Simulation summary

With BEEF-vdW, we obtain for Mg2Si (Fm-3m, cubic) an elastic constant C33 of 114 GPa, an elastic constant C44 of 48.1 GPa and an elastic constant C66 of 48.1 GPa. Experimentally, it has a C44 of 46.4 GPa.
With DFT-PBEsol, we obtain for rock-salt AgCl (on the r2SCAN structure) (remark: on the structure from r²SCAN) an electronic permittivity of 5.33. Experiment gives it an electronic permittivity of 4.01 (NaCl type).
With optB86b-vdW, we obtain for Ba2V2Te2O11 (P21/m) an energy of formation of -2.33 eV per atom.
With rVV10, we obtain for YMnO3 (P63cm, hexagonal) a calculated least direct gap of 0.60 eV. In the lab, it shows an optical gap of 1.28 eV (hexagonal, single crystal, 298 K, absorption edge).
Calculations on YIG (Y3Fe5O12) with PBE0 yield a net moment of 0.25 μB per atom. In the lab, Y3Fe5O12 (Ia-3d) shows a saturation moment per atom of 0.25 μB (garnet).
Calculations on Zn3P2S8 (P-4n2, tetragonal) with OFR2 yield an energy of formation of -0.51 eV per atom.
Calculations on inverse spinel MgFe2O4 (Imma, orthorhombic) with revPBE (remark: without LO-TO splitting) yield a top optical phonon of 592 cm⁻¹.
With optB88-vdW, we obtain for Eu3In2P4 (Pnnm, orthorhombic) a net moment of 2.32 μB per atom.
Calculations on alpha-Zn3P2 (P42/nmc) (on the r2SCAN structure) with G0W0@r²SCAN, plus r²SCAN's shift by spin-orbit coupling yield a calculated band gap of 1.20 eV. Experiment gives it a band gap of 1.5 eV.
Calculations on InBr (Cmcm, orthorhombic) (on the r2SCAN+rVV10 structure) with hybrid DFT (HSE06) (remark: on the structure from r²SCAN+rVV10, of the electrons alone, at long wavelengths) yield a refractive index of 2.67 and a birefringence of 0.338.
With optB86b-vdW, we obtain for cubic RbBH4 (F-43m, cubic) an isotropic shear modulus of 8.58 GPa, an isotropic Young's modulus of 21.6 GPa, an isotropic Poisson's ratio of 0.260, an elastic constant C11 of 37.9 GPa, an elastic constant C12 of 3.6 GPa and an elastic constant C13 of 3.6 GPa.
With hybrid DFT (HSE06), we obtain for InBr3 (C2/m, monoclinic) a volume of 36.7 Å³ per atom. When it is measured, the volume is 30.33 Å³/atom (diffraction).
Calculations on scheelite-type NaIO4 with HSEsol yield an electronic permittivity of 2.84.
Calculations on YGa (Cmcm) with PBE+D3 yield a net moment of 0.00 μB per atom.
With r²SCAN+D3, we obtain for C15 NbCo2 (Fd-3m, cubic) a spin moment of Nb of 0.28 μB and a spin moment of Co of 1.58 μB.
Calculations on Ba3ThSe7 (Imm2, orthorhombic) with HSE06+D3 yield a calculated least direct gap of 1.71 eV.
Calculations on FeGa3 (P42/mnm, tetragonal) with rev-vdW-DF2 yield an energy of formation of -0.23 eV per atom. When it is measured, the formation enthalpy is -99.2 kJ/mol (powder, 298 K, direct synthesis calorimetry).
With PBE+D3, we obtain for C15 HfV2 (Fd-3m) an energy of formation of 0.06 eV per atom.
With HSE06+D3, we obtain for Li4GeS4 (Pnma, orthorhombic) a calculated band gap of 3.57 eV. As measured, Li4GeS4 (Pnma) has a band gap of 4.13 eV (orthorhombic).
With r²SCAN0, we obtain for TiRh (P4/mmm) a lattice constant a of 2.926 Å and a lattice constant c of 3.387 Å. Experiment gives TiRh (P4/mmm) a = 2.988, c = 3.35 Å (diffraction).
Calculations on fluorite CeO2 with revTPSS yield an elastic constant C33 of 347 GPa, an elastic constant C44 of 57.4 GPa and an elastic constant C66 of 57.4 GPa. Experimentally, it has a C44 of 60 GPa (Brillouin scattering).
With r²SCANh, we obtain for ferruccite (NaBF4) a calculated least direct gap of 10.50 eV.
Calculations on tetragonal BiOCl (P4/nmm, tetragonal) with r²SCAN0 yield a volume of 18.9 Å³ per atom. In the lab, BiOCl (P4/nmm) shows a volume of 18.52 Å³/atom (diffraction).
Calculations on 1T-FeI2 (on the r2SCAN+U+rVV10 structure) with B3LYP yield a calculated band gap of 2.42 eV.
With AM05, we obtain for Cs2SO4 (Pnma) a calculated band gap of 5.20 eV.
Calculations on gamma-CuBr with r²SCANh yield a TO phonon at Γ of 133 cm⁻¹. Experiment gives it a zone-centre TO phonon of 135 cm⁻¹ (zincblende, 40 K).
With r²SCAN0, we obtain for rock-salt NaBr (Fm-3m) a calculated least direct gap of 6.57 eV. In the lab, it shows a band gap of 7.5 eV (NaCl structure, approximate value).
Calculations on Ca3Al2Si3O12 (Ia-3d, cubic) with r²SCAN0 yield a Debye temperature of 851 K. In experiments on Ca3Al2Si3O12 (Ia-3d), the Debye temperature is 824 K (grossular garnet, 300 K).
With MS2, we obtain for B2 LuIr an energy of formation of -0.83 eV per atom. Experimentally, it has a formation enthalpy of -171 kJ/mol (298 K, high temperature calorimetry).
With HSEsol, we obtain for YTe3 (Cmcm) a lattice constant a of 4.272 Å, a lattice constant b of 25.481 Å and a lattice constant c of 4.269 Å.
Calculations on Ba2YbTaO6 (Fm-3m, cubic) with DFT-PBE yield a lattice constant a of 8.469 Å. When it is measured, a = 8.39 Å (diffraction).
Calculations on ScAlO3 perovskite (Pnma) with vdW-DF2 yield a volume of 9.9 Å³ per atom. In the lab, ScAlO3 (Pnma) shows a volume of 9.30 Å³/atom (293 K, diffraction).